First-principles data

PET-MAD-S 1.6 (machine-learned potential) predicts that trigonal HfSiCSn [P3m1] has a lowest optical phonon at the zone centre (negative if imaginary) of -88.63 cm⁻¹.

PBE+D3 predicts that orthorhombic InCd [Pmmn] (remark: doubtful) has a mean Fermi velocity of 11.23 10⁵ m/s.

MACE-MPA-0 (machine-learned potential) gives Y2GaAl3N6 [Cm] a shear modulus (Hill average) of 57.60 GPa, a Young's modulus (Hill average) of 152.6 GPa, a Poisson's ratio (Hill average) of 0.324, a longitudinal speed of sound in a polycrystal of 7.131 km/s, a transverse speed of sound in a polycrystal of 3.636 km/s and an elastic Debye temperature of 514.5 K.

When unstrained SrTe (Fm-3m) is measured, the smallest direct gap is 3.6 eV (optical spectroscopy). PBE+D3 predicts that rock-salt SrTe [Fm-3m] (-1.2% biaxial strain in the (111) plane) has a computed band gap of 1.55 eV.

PET-OMat-S (machine-learned potential) predicts that MgHg3Zn2Te6 [P3m1] has an elastic constant C44 of 12.58 GPa, a Poisson's ratio (Hill average) of 0.318, a longitudinal speed of sound in a polycrystal of 2.987 km/s, a transverse speed of sound in a polycrystal of 1.544 km/s and an elastic Debye temperature of 158.8 K.

PBEsol predicts that trigonal TiSiC2 [P3m1] ((0001)-plane biaxial strain: +1.6%) has an energy relative to the unstrained cell of 6.045 meV/atom and a mean in-plane stress, positive in tension of 5.371 GPa.

PBEsol predicts that δ′-NbN (+3% uniaxial deformation along [0001], cell otherwise fixed) has a lowest optical phonon at the zone centre (negative if imaginary) of 171.5 cm⁻¹.

PET-MAD-S 1.6 (machine-learned potential) predicts that kappa-Al2O3 (strained +4.5% in shear between [001] and [010]) has an energy relative to the unstrained cell of 6.419 meV/atom and a shear stress of 4.998 GPa.